{"formula": "Bi2O3", "sg": "P21/m", "xc": "r2SCAN+rVV10", "bulk modulus B0 [GPa]": 54, "measured": "Bi2O3 (alpha, monoclinic, P21/c): bulk modulus 85.4 GPa (powder, 300 K, high-pressure synchrotron XRD)"}
{"formula": "Na3TaO4", "sg": "C2/c", "xc": "r2SCAN", "magnetic moment [Bohr magnetons per atom]": 0.00}
{"formula": "AcHCl2", "sg": "P63/mmc", "xc": "rev-vdW-DF2", "calculated density [g/cc]": 5.08, "energy relative to the most stable decomposition products [meV/atom]": 18}
{"formula": "VCuGa", "sg": "Cmcm", "case": "ISPIN = 1", "xc": "r2SCAN", "formation energy per atom [eV per atom]": -0.12}
{"formula": "Sr2Mn4GeP3", "sg": "P4/mmm", "xc": "r2SCAN", "volume [Å^3/atom]": 19.8}
{"formula": "MgSb2Br2", "sg": "R-3m", "xc": "r2SCAN+rVV10", "calculated band gap [eV]": 1.21}
{"formula": "Ba2CuReO6", "sg": "Imm2", "xc": "r2SCAN", "volume [Å^3/atom]": 13.8}
{"formula": "TlHgI3", "sg": "Pnma", "xc": "r2SCAN+rVV10", "magnetic moment [Bohr magnetons per atom]": 0.00}
{"formula": "SrZnBi2", "sg": "I4/mmm", "xc": "r2SCAN+rVV10", "calculated density [g/cc]": 8.10, "energy relative to the most stable decomposition products [meV/atom]": 17, "cohesive energy per atom [eV per atom]": 2.72, "density of states at the Fermi energy [per eV per atom]": 0.16}
{"formula": "NiF3", "sg": "R-3", "xc": "r2SCAN+U", "highest Γ-point phonon frequency without LO–TO splitting [cm-1]": 620}
{"formula": "Y2Rh2In", "sg": "P4/mbm", "xc": "r2SCAN", "bulk modulus B0 [GPa]": 104}
{"formula": "TlNiPO4", "sg": "Pna21", "xc": "r2SCAN+U", "max. AM spin splitting [eV]": 0.10, "avg. altermagnetic splitting ΔE_avg [eV]": 0.014, "altermagnetic (AM) stabilisation energy ΔE = min(E_non-AM) − min(EAM) [meV per magnetic atom]": 0.6}
{"formula": "Ca2NdMn6Si6", "sg": "I4/mmm", "xc": "r2SCAN", "remark": "4f moments left out", "largest site-resolved magnetic moment [μ_B]": 3.48, "μ0M [T]": 0.00, "absolute spin polarisation at the Fermi level [%]": 0.0, "energy advantage of parallel spin alignment over the best alternative arrangement [meV per magnetic atom]": -160}
{"formula": "IrZn6", "sg": "Cmmm", "xc": "r2SCAN", "formation energy per atom [eV per atom]": -0.19}
{"formula": "EuSiO3", "sg": "Pm-3m", "xc": "r2SCAN+U, with Eu²⁺ and U = 5 eV", "position of the lowest unoccupied 4f level (r2SCAN+U) [eV]": 12.9, "energy position of the topmost occupied 4f state from r²SCAN+U [eV]": 2.8}
{"formula": "Ba4Mn3O10", "sg": "Cmce", "xc": "r2SCAN+U", "calculated density [g/cc]": 6.08, "energy relative to the most stable decomposition products [meV/atom]": -10}
{"formula": "RbBaBr3", "sg": "Pnma", "xc": "r2SCAN", "calculated density [g/cc]": 4.02, "cohesive energy per atom [eV per atom]": 3.67}
{"formula": "CsPbMoF6", "sg": "F-43m", "xc": "r2SCAN+U", "largest site-resolved magnetic moment [μ_B]": 1.77, "μ0M [T]": 0.19, "energy advantage of parallel spin alignment over the best alternative arrangement [meV per magnetic atom]": 0.0}
{"formula": "CuF3", "sg": "R-3c", "case": "compare: mixture", "xc": "LDA against the same mixture", "energy above the competing phase assemblage in the local-density approximation [meV/atom]": -119}
{"formula": "Al2SnTe4", "sg": "C2/c", "xc": "r2SCAN", "magnetic moment [Bohr magnetons per atom]": 0.00}
{"formula": "spinel ZnCr2Se4", "xc": "r2SCAN fit to orders, mean field", "mean-field estimate of the Curie point from Jij fitted to spin-configuration energies [K]": 193}
{"formula": "MnVSiO4", "sg": "Imma", "xc": "r2SCAN+U", "formation energy per atom [eV per atom]": -2.54}
{"formula": "YFeCo", "sg": "Imma", "xc": "r2SCAN", "largest site-resolved magnetic moment [μ_B]": 2.71, "μ0M [T]": 0.75, "absolute spin polarisation at the Fermi level [%]": 40, "energy advantage of parallel spin alignment over the best alternative arrangement [meV per magnetic atom]": 113}
{"formula": "Cs12Cu11O12", "sg": "C2", "xc": "r2SCAN", "volume [Å^3/atom]": 25.9}
{"formula": "Ti6Mn7H3", "sg": "R32", "case": "double counting: fixed, kelvin: 600", "xc": "PBEsol+DMFT at 600 K with a fixed double counting, paramagnetic", "calculated paramagnetic-phase band gap from dynamical mean-field theory [eV]": 0.0, "effective mass enhancement from dynamical mean-field theory": 2.1, "DMFT-calculated electronic heat capacity coefficient per f.u. [mJ/(mol K²)]": 114.7, "largest screened local moment along one axis from paramagnetic DMFT [μ_B]": 1.2, "largest unscreened (instantaneous) local moment along one axis within DMFT [μ_B]": 2.47}
{"formula": "KNa(BF4)2", "sg": "R32", "xc": "HSE06", "calculated Eg (direct) [eV]": 10.10, "calculated density [g/cc]": 2.35, "energy relative to the most stable decomposition products [meV/atom]": 8}
{"formula": "CsLiMgTe2", "sg": "I-4m2", "xc": "HSEsol", "volume [Å^3/atom]": 32.7}
{"formula": "Li2(N3)Cl", "sg": "P42/mmc", "xc": "PBE", "shear modulus G [GPa]": 6.7, "modulus of elasticity [GPa]": 19}
{"formula": "TaOs", "sg": "Cmcm", "xc": "PBE", "magnetic moment [Bohr magnetons per atom]": 0.00}
{"formula": "Nb5Al4C8", "sg": "R-3m", "xc": "r2SCAN", "magnetic moment [Bohr magnetons per atom]": 0.00}
{"formula": "AgMo4O6F14", "sg": "P-1", "xc": "r2SCAN", "volume [Å^3/atom]": 15.4}
{"formula": "KNpO2(PO4)", "sg": "P4/nmm", "xc": "PBE", "magnetic moment [Bohr magnetons per atom]": 0.00}